Hf2N2O (C2/c, no. 15) by rSCAN → calculated bandgap 2.5 eV
Zn2SnSeTe2 (P-3m1, no. 164) by DFT-HSE06 → calculated bandgap 0.0 eV
Ag2KSbS4 (I-42m, no. 121) by PBE0 → calculated bandgap 2.0 eV
Mg4SnSiO8 (F-43m) by PBE0@PBE → calculated bandgap 5.5 eV
BaAl2HfO6 (barium aluminum hafnium oxide) (R32, no. 155), at 12 GPa by TPSS → calculated bandgap 3.5 eV
Ge3As4 (P31c, no. 159) by DFT-PBEsol → calculated bandgap 0.0 eV
γ-TaNO by DFT-PBEsol → calculated bandgap 2.2 eV; vs experiment: optical gap 2.15 eV (roughly, at an unstated temperature)
YInAlN3 (yttrium indium aluminum nitride) (P3m1, no. 156) by DFT-PBE → calculated bandgap 1.6 eV
Ga7P4As3 (R3, no. 146), +0.5% biaxial strain parallel to (0001) by DFT-r2SCAN → calculated bandgap 1.6 eV
Sn2SbNbO6 (Amm2, no. 38) by rev-vdW-DF2 → calculated bandgap 1.2 eV
rock-salt SrTe by HSE03 → calculated bandgap 2.2 eV; vs experiment: smallest direct gap 3.6 eV (optical spectroscopy)
TiTaSi4 (titanium tantalum silicide) (F222, no. 22), at 4 GPa by WC → calculated bandgap 0.0 eV
Cd2AsCl (P3m1, no. 156), [0001] axis strained uniaxially by +2% by DFT-PBEsol → calculated bandgap 0.0 eV
TiHf2S3Se3 (P3m1, no. 156), +2.4% biaxial strain parallel to (0001) by GLLB-SC → calculated bandgap 0.7 eV
ZrS2 (zirconium sulfide), isolated sheet by DFT-HSE06 → calculated bandgap 1.9 eV
Li-Ni-In compound Li2NiIn (F-43m, no. 216), +2.4% (111) biaxial strain, out-of-plane dimension fixed by DFT (LDA) → calculated bandgap 0.0 eV
Zn3Sn5O8 (P4mm), on the lattice of Cd3Sn5O8 by HSEsol → calculated bandgap 1.0 eV
PtAsF, isolated sheet, uniaxially strained in-plane by +3%, normal to a shortest lattice vector by DFT-HSE06 → calculated bandgap 2.7 eV
BaSrTi2O6 (barium strontium titanium oxide) (Pmm2, no. 25) by DFT-PBEsol → calculated bandgap 1.8 eV; vs experiment: Ba0.5Sr0.5TiO3 (alloy, Pm-3m): optical gap 3.05 eV (film, spin-coated at 5500 rpm on Si, annealed at 850 C, Tauc plot from reflectance)
VNb2TaSi4 (vanadium niobium tantalum silicide) (Pmm2, no. 25) by DFT-PBE → calculated bandgap 0.0 eV
ZnS (zinc sulfide) (P63/mmc, no. 194) by HSE03 → calculated bandgap 1.3 eV; vs experiment: ZnS (sphalerite, F-43m): band gap 3.6 eV
TaLi2AsO6 (R-3, no. 148) by RPBE → calculated bandgap 2.7 eV
La2YAl3O9 (P-3m1), +1.6% uniaxial strain along [11-20] by DFT-PBE → calculated bandgap 3.1 eV
CdZnPt2F12 (P-1), -4.5% biaxial strain in the (001) plane, other dimensions held by HSE06@PBE → calculated bandgap 4.3 eV